Computed values

A15 Ta3Au / optB88-vdW / atomic volume 18 Å³/atom [observed: volume 17.78 Å³/atom (diffraction)]
TiMoNiAl (F-43m) / DFT (LDA) / atomic volume 13 Å³/atom
TaW2MoAs4 (Amm2) / DFT (LDA) / atomic volume 16 Å³/atom
Na2POF5 (Imm2) / PBEsol+U / atomic volume 14 Å³/atom
Cu2CdSnSSe3 (Cm) / HISS / atomic volume 24 Å³/atom
HfW2N3 (R32) / PET-MAD-S 1.6 (machine-learned potential) / atomic volume 11 Å³/atom
WIr3 (Pm-3m) / BLYP / atomic volume 15 Å³/atom [observed: WIr3 (P63/mmc): volume 14.35 Å³/atom (diffraction)]
Y3AuZn2 (P4/mmm) / DFT-HSE06 / atomic volume 23 Å³/atom
CaO (P63/mmc) / M06-SX / atomic volume 17 Å³/atom [observed: CaO (Fm-3m): volume 13.92 Å³/atom (300 K, diffraction)]
VAu5 (Amm2) / DFT-r2SCAN (remark: doubtful) / atomic volume 17 Å³/atom
dolomite-type SrMgC2O6, (0001) plane strained biaxially by +2% / SevenNet-l3i5 (machine-learned potential) / atomic volume 12 Å³/atom
Ta2Pt3 (I4/mmm) / vdW-DF3-opt2 / atomic volume 16 Å³/atom
BaSrPdGa (R3m), under an applied pressure of 6 GPa / vdW-DF2 / atomic volume 28 Å³/atom
Heusler CrFe2Ga (Fm-3m) / r²SCAN-L / atomic volume 11 Å³/atom [observed: volume 12.35 Å³/atom (diffraction)]
LiO8 (C2) / DFT-PBEsol / atomic volume 10 Å³/atom
AgPbBr2Cl (Pm) / DFT-HSE06 / atomic volume 37 Å³/atom
SrAl2Te4 (P4/nbm), -3% biaxial strain in the (110) plane / DFT-PBEsol / atomic volume 31 Å³/atom
Sr2MgAlIn2 (P1) / r²SCAN+D3(BJ) / atomic volume 28 Å³/atom
Sn2TiS3Se3 (P3m1), at 2 GPa / optB88-vdW / atomic volume 23 Å³/atom
Ru4Al3Ga (Im-3m) / DFT-PBEsol / atomic volume 13 Å³/atom
Bi4SOSe2Cl4 (Cm) / DFT (LDA) / atomic volume 25 Å³/atom
Sc2SnN3 (Immm) / DFT-r2SCAN / atomic volume 12 Å³/atom
V2W2O11 (R-3m) / rVV10 / atomic volume 14 Å³/atom
Rh2CuTi3 (Cmmm) / DFT-PBEsol / atomic volume 14 Å³/atom